First-principles data

monoclinic ordered Ta0.5Nb0.5P [Cm], neutral Ta-site vacancy (V_Ta) (site 3 of 3), 36-site supercell, all Δμ = 0 relative to the elemental phases by AM05 (remark: doubtful: it includes the strain energy of another functional's geometry) → formation energy 4.76 eV
orthorhombic CoFeB2 [Pmn21] by GGA-PBEsol → lattice constant a 2.985 Å, lattice constant b 5.215 Å, lattice constant c 3.924 Å, density 7.415 g/cm³, mean distance to the nearest neighbour 1.952 Å, shortest distance between two atoms 1.813 Å
hexagonal Cs6O2ICl [P-6m2], (11-20) surface, film 8.1 angstroms in thickness by HSE06@PBE → calculated smallest direct gap 2.754 eV
RuCuAl4 [I422], (100) surface, 9.0 Å film by GGA-PBE → work function 4.29 eV
L12 Ni3Fe by GGA-PBE → volume 11.1 Å³/atom; vs measured: volume 11.14 Å³/atom (diffraction)
orthorhombic Pd4Pt2Si3 [Amm2] by optB88-vdW (remark: doubtful) → density of states within about 0.4 eV of the Fermi level 0.219 states/eV per atom
α-SnO [P4/nmm], sheet, 1 layer by LDA → ionization energy 5.45 eV; vs measured: SnO (P4/nmm): ionisation energy 4.65 eV (film, p-type, measured in air, photoelectron spectroscopy in air)
trigonal Al3As2Sb [P3m1], (11-20) surface, film 8.3 angstroms in thickness by LDA → ionization energy 5.16 eV
rutile tin dioxide [P42/mnm] by TPSS (remark: doubtful: it includes the strain energy of another functional's geometry) → formation energy -1.81 eV/atom; vs measured: formation enthalpy -2.006 eV/atom (rutile)
rhombohedral LiGeSi [R3m], (11-20) surface, film 7.7 angstroms in thickness by r2SCAN+D3(BJ)-ATM → work function 3.51 eV
tetragonal NiCoCaAs2 [I-4m2] by MACE-MPA-0 (machine-learned potential) → shear modulus (Hill average) 32.49 GPa, Young's modulus (Hill average) 84.84 GPa, elastic constant C11 153.8 GPa, elastic constant C12 38.10 GPa, elastic constant C13 49.14 GPa, elastic constant C33 90.05 GPa
Pb2TeS [P4/mmm], (110) surface, 9.5 Å film by GGA-PBE → ionization energy 4.39 eV
tetragonal Ga2InP3 [I-4m2], (100) surface, film 7.9 angstroms in thickness by LDA → ionization energy 5.40 eV
ReW3S6Se2 [P3m1] by HSE06 → calculated band gap 0.00 eV
orthorhombic ordered Hf0.5Zr0.5O2 [Pban] by GGA-PBE → static dielectric constant 158.1; vs measured: Hf0.5Zr0.5O2 (orthorhombic Pca2_1 (ferroelectric), Pca21): static permittivity 32 (film, 10 nm, 300 K, capacitance-electric field measurement)
trigonal Mo3WSSe7 [P3m1], Ta atom occupying a Mo lattice site (Ta_Mo) (site 1 of 3), 1 out of 9 by GGA-PBEsol (remark: doubtful) → net spin moment of the cell 0.168 μB, largest spin moment on one atom 0.042 μB